Calculated properties

When SiGe3 in P-4m2 (+3.6% biaxial strain in the (001) plane, other dimensions held) is calculated with PBEsol, the mean distance to the nearest neighbour is 2.484 Å, the shortest distance from Ge to its first shell of neighbours is 2.475 Å and the longest distance from Ge to its first shell of neighbours is 2.511 Å.

When antiferrodistortive strontium titanate is calculated with LDA, the mean electron mass is 0.55 electron masses. Experimentally, it has an electron mass of 1.5 m_e (single crystal, quantum oscillations).

We ran PBE on hexagonal SnTa2 in P63/mmc, #194 and found that its density of states within about 0.2 eV of the Fermi level is 0.823 states/eV per atom.

When a 2D form of SnScSbS4 is calculated with WC, the calculated band gap is 0.92 eV.